Calculated properties

crystal  symmetry  system  functional  remark  result  lab value
ordered Ti<sub>2</sub>CS<sub>0.5</sub>Se<sub>0.5</sub>  P-6m2  -  DFT (r2SCAN)  -  cell parameter a 3.234 Å; c-axis lattice parameter 11.42 Å  -
Ti2In5  P4/mbm  Ru substituting for In (site 2 of 2), 1 in 20  DFT (PBEsol)  -  cell parameter a 9.878 Å; c-axis lattice parameter 2.958 Å; mean distance between the dopant and its 10 nearest neighbours 2.891 Å; relative change in volume per atom -1.421 %  -
AgTl2I3  R-3  Te substituting for I (1-fold site), 1 in 18  DFT (PBEsol)  -  net spin magnetic moment per cell 1 μ_B; largest local magnetic moment (spin contribution) 0.318 μ_B  -
Ga<sub>5</sub>AlP<sub>2</sub>Sb<sub>4</sub>  P3m1  -  r2SCAN+rVV10  -  calculated energy gap between occupied and unoccupied states 0.000 eV  -
Ga2SiSe  I-42d  (110) surface, 4.0 Å film  DFT-LDA  -  calculated direct band gap 1.395 eV  -
NbRh  P4/mmm  -  DFT (PBEsol)  -  mean atomic volume 15 Å³/atom  volume 15.38 Å³/atom (diffraction)
Zr<sub>2</sub>TiN  Immm  (010) surface, film 6.1 angstroms in thickness  r2SCAN+SOC  -  N(E) within ~0.2 eV of E<sub>F</sub> 0.732 states/eV per atom  -
CaBiO3  R-3  -  PBEsol+D3  -  enthalpy of formation -2.0 eV per atom  -
PtCu<sub>5</sub>  P2/m  (001) surface, film 18.7 angstroms in thickness  DFT (r2SCAN)  -  workfunction 4.9 eV  -
ordered RbAgSe<sub>0.5</sub>Te<sub>0.5</sub>  P-6m2  neutral Ag self-interstitial (Ag<sub>i</sub>), 24-atom simulation cell  DFT (r2SCAN)  -  calculated widest band gap in the vicinity of the Fermi level 0.403 eV; calculated energy gap between occupied and unoccupied states 0.000 eV  -
BaPdAs  -  (11-20) film, ≈9 Å thick, Pd → Ni substitution at the outermost Pd sites  DFT (PBEsol)  -  workfunction 3.2 eV  -
ordered In<sub>0.2</sub>Ga<sub>0.4</sub>Al<sub>0.4</sub>N  I4mm  (110) surface, film 8.6 angstroms in thickness  HSE12  -  calculated E<sub>g</sub> 2.2 eV  -
PtNiO<sub>2</sub>  -  (11-20) film, thickness: approx. 7 Å, indexing: ordered cell, substitution: Cr for outermost Ni  DFT (r2SCAN)  -  calculated E<sub>g</sub> 0.0 eV  -
ScHf2N3  P-3m1  (10-10) surface, 13.7 Å film  SOGGA  doubtful: it includes the strain energy of another functional's geometry  γ<sub>surf</sub> 3.4 J m-2  -
BaGa2SiSe6  P1  neutral Si-on-Se antisite (site 4 of 6), 30-atom cell  DFT (r2SCAN)  -  average outward relaxation of the first-neighbor shell around the defect -0.108 Å; maximum host-atom displacement Δr<sub>max</sub> 0.275 Å  -
LaScCo<sub>2</sub>GeSi  Imm2  -  DFT (PBEsol)  -  mean atomic volume 18 Å³/atom  -